First-principles data

r2SCAN predicts that orthorhombic perovskite sodium magnesium fluoride has a calculated least direct gap of 8.04 eV.

HSE06 predicts that Mg2HgTe3 [Cc] has a calculated least direct gap of 2.07 eV and a calculated band gap with spin-orbit coupling of 1.79 eV.

HSE06 gives HgW6O18 [P6] a calculated least direct gap of 1.18 eV.

HSE06 predicts that Cs2Cu2GeTe4 [Ibam] has a calculated least direct gap of 1.28 eV and a calculated band gap with spin-orbit coupling of 0.98 eV.

r2SCANh predicts that copper metavanadate (CuV2O6) [P-1] has a calculated least direct gap of 3.08 eV, a density of 3.93 g/cm³ and an energy above competing phases of -4 meV/atom.

HSE06 gives Sn2IrO6 [P42/mnm] a calculated least direct gap of 1.71 eV, a density of 8.38 g/cm³ and an energy above competing phases of 37 meV/atom.

HSE06 gives KBiTi2O6 [I4mm] a calculated least direct gap of 4.09 eV. Experimentally, K0.5Bi0.5TiO3 (alloy, P4mm) has an optical gap of 3.01 eV (ceramic, direct, (αhν)^2 plot, UV-visible Tauc plot).

HSE06 gives ZnInON [Pca21] a calculated least direct gap of 1.34 eV.

HSE06 predicts that TaOBr2 [C2/m] has a calculated least direct gap of 1.96 eV.

HSE06 predicts that Ag3Cu3Cd3Sb4S12 [R3] has a calculated least direct gap of 1.58 eV and a calculated band gap with spin-orbit coupling of 1.56 eV.

HSE06 predicts that ordered Mg0.5Zn0.5Br2 [P21/c] has a calculated least direct gap of 4.78 eV.

r2SCAN predicts that Zr3GeO8 [I-42m] has a calculated least direct gap of 4.77 eV.

r2SCAN predicts that tellurium dioxide (TeO2) [Pa-3] has a calculated least direct gap of 1.37 eV. Experimentally, TeO2 (alpha-TeO2 (paratellurite), P41212) has a smallest direct gap of 3.79 eV (powder, diffuse reflectance spectroscopy).

HSE06 gives Mg3AsP [P3m1] a calculated least direct gap of 2.20 eV.

HSE06 predicts that ordered Hg0.5Zn0.5Ga2O4 [F-43m] has a calculated least direct gap of 2.88 eV.

HSE06 predicts that InAl2Sb3 [Cc] has a calculated least direct gap of 1.62 eV.

HSE06 gives SiC [P42/mnm] a calculated least direct gap of 3.84 eV. In the lab, SiC (3C, F-43m) shows a smallest direct gap of 6.0 eV (298 K).

HSE06 gives Cu3HgZn2GaGeTe8 [P-4] a calculated least direct gap of 0.73 eV, a density of 6.11 g/cm³ and an energy above competing phases of 8 meV/atom.

HSEsol predicts that Ba3GaN3 [P21/c] has a calculated least direct gap of 2.44 eV, a density of 6.45 g/cm³ and an energy above competing phases of 35 meV/atom.

HSE06 gives Cs2CuNbTe4 [C2] a calculated least direct gap of 1.89 eV and a calculated band gap with spin-orbit coupling of 1.54 eV.

r2SCAN predicts that pyrite iron(II) disulfide [Pa-3] has a calculated least direct gap of 0.99 eV.

HSE06 gives Ca3Cu2Zn2Sb4 [P-3m1] a calculated least direct gap of 0.20 eV.

HSE06 gives PtSe [P42/mmc] a calculated least direct gap of 1.32 eV, a density of 10.53 g/cm³ and an energy above competing phases of -58 meV/atom.

HSE06 predicts that AgMg2AlSe4 [I-42m] has a calculated least direct gap of 2.95 eV and a calculated band gap with spin-orbit coupling of 2.88 eV.